compound, space group, system, method, remark, result, experiment
AlN2Zr4, "P63/mmc, #194", -, r²SCAN, -, energy relative to the most stable decomposition products 80 meV atom⁻¹; cohesive energy 6.39 eV/atom; DOS at E_F 0.57 per eV per atom, -
Bi2PdO4, P4/ncc, -, r²SCAN, -, average volume per atom 15.9 A^3/atom, volume 15.68 Å³/atom (diffraction)
CrTa2 (110) surface, "I4/mmm, #139", -, r2SCAN+rVV10, -, surface energy 2.95 J/m^2, -
CaY2O2, I4/mmm, (107) surface, r2SCAN+rVV10, -, surface energy 0.87 J/m^2, -
Co3Ga, "P63/mmc, #194", -, r²SCAN, -, maximum on-site magnetic moment 1.77 μB; magnetization 1.27 T; absolute DOS spin polarization at E_F 73 %, -
KNb6Se8, P-3, -, r²SCAN, -, volumetric mass density 6.51 g cm⁻³; energy relative to the most stable decomposition products -2 meV atom⁻¹; cohesive energy 5.06 eV/atom; DOS at E_F 0.15 per eV per atom, -
inverse spinel dizinc stannate, "Imma, #74", -, r2SCAN+rVV10, -, magnetization M 0.00 Bohr magnetons per atom, -
BiGa2P, "I-42d, #122", -, HSE, -, calculated smallest valence-to-conduction band separation at the same k-point 0.44 eV, -
Ag2BaO2, "I41/amd, #141", -, r²SCAN, -, magnetization M 0.00 Bohr magnetons per atom, -
NaO4Rh2, "Pnma, #62", -, r²SCAN, the magnetic order is undecided, magnetization M 0.14 Bohr magnetons per atom, -
Sc2OSe2, C2/m, -, HSE, -, magnetization M 0.00 Bohr magnetons per atom, -
Ag2Ga2STe3, "C2, #5", "temperature: 600, bands: hse06, carriers: holes, doping: 19", perturbation theory (r2SCAN), -, clamped-ion permittivity ε_∞ used for AMSET transport calculations 9.0, -
Bi2Mg4O9, "P-3c1, #165", -, "AMSET without the carriers' screening of phonons (r2SCAN's bands fitted to HSE06's, with spin-orbit coupling)", -, "μ_e (AMSET, 900 K) 14 cm2/V·s; n-type PF_max at 900 K calculated with AMSET 2.7 μW/(cm K²); Seebeck coefficient calculated with AMSET at 900 K and an electron concentration of 10¹⁹ cm⁻³ -289 uV/K; peak dimensionless figure of merit for electron carriers at 900 K with an assumed phonon thermal conductivity κ_ph 0.21; electron drift mobility along the second-best axis at T = 900 K from AMSET 14 cm2/V·s; 1/τ_POP (electrons, pure crystal, 900 K) 297.7 per ps", -
Ca3MoO6 (21-34) surface, "R-3, #148", -, r²SCAN, -, valence band maximum below the vacuum level 4.58 eV, -
Se3TeZn4, "R3m, #160", -, r²SCAN, -, volumetric mass density 5.38 g cm⁻³; energy relative to the most stable decomposition products 23 meV atom⁻¹; cohesive energy 2.72 eV/atom, -
BaO5Sr4, "C2/m, #12", -, a thermal average over PBEsol's bands (fitted to HSE06's), -, electron conductivity effective mass (HSE06) 0.540 m₀, -
Hg2S3Zn (22-1) surface, "Cc, #9", -, r²SCAN, -, surface energy 0.38 J/m^2, -
Ni2O14P4Si, "C2/c, #15", -, r2SCAN+U, -, volumetric mass density 3.32 g cm⁻³; energy relative to the most stable decomposition products 1 meV atom⁻¹, -
As2Ga2O7Sr, "R32, #155", -, r²SCAN, -, shear modulus of elasticity 22 GPa; Young's modulus (Y) 59 GPa, -
chalcopyrite silver indium ditelluride, -, -, r²SCAN, -, compression modulus 42 GPa, bulk modulus 34.01 GPa (powder)
P3Tc, "Pnma, #62", -, r²SCAN, -, compression modulus 169 GPa, -
F6MgPt, "R-3, #148", -, r²SCAN, -, shear modulus of elasticity 30 GPa; Young's modulus (Y) 71 GPa, -
BiLiO6Si2 (100) surface, "C2/c, #15", -, r²SCAN, -, surface energy 0.61 J/m^2, -
Cu2O8Ti3, "C2/m, #12", -, derived from displacements and Berry phases for the dielectric response (r2SCAN+U), -, lowest polar phonon frequency 108 cm^-1, -
aluminum orthoniobate (AlNbO4), "Cm, #8", -, r²SCAN, -, calculated band-gap energy 1.67 eV, -
YScSiO5, C2/c, -, r²SCAN, -, formation energy from the elements -3.62 eV/atom, -
MnFe3Si4, R3, gap: HSE06, "Meep, on r2SCAN", -, mask's best-focus shift between two pitches 6.4 nm; dense L/S contrast of the mask 97.9 %, -
GaLa3O6, "Cmc21, #36", -, r2SCANh, -, calculated smallest valence-to-conduction band separation at the same k-point 5.43 eV; calculated energy gap including spin-orbit interaction 5.31 eV; volumetric mass density 6.15 g cm⁻³; energy relative to the most stable decomposition products -6 meV atom⁻¹, -
lutetium scandium oxide (LuScO3), "P63cm, #185", -, r²SCAN, -, average volume per atom 12.9 A^3/atom, -
chalcopyrite silver selenogallate, -, -, HSE, -, magnetization M 0.00 Bohr magnetons per atom, -
Ga3GeY2, "Pmm2, #25", -, r²SCAN, -, shear modulus of elasticity 59 GPa, -
B3Mo5, "I4/mcm, #140", -, r²SCAN, -, compression modulus 310 GPa, -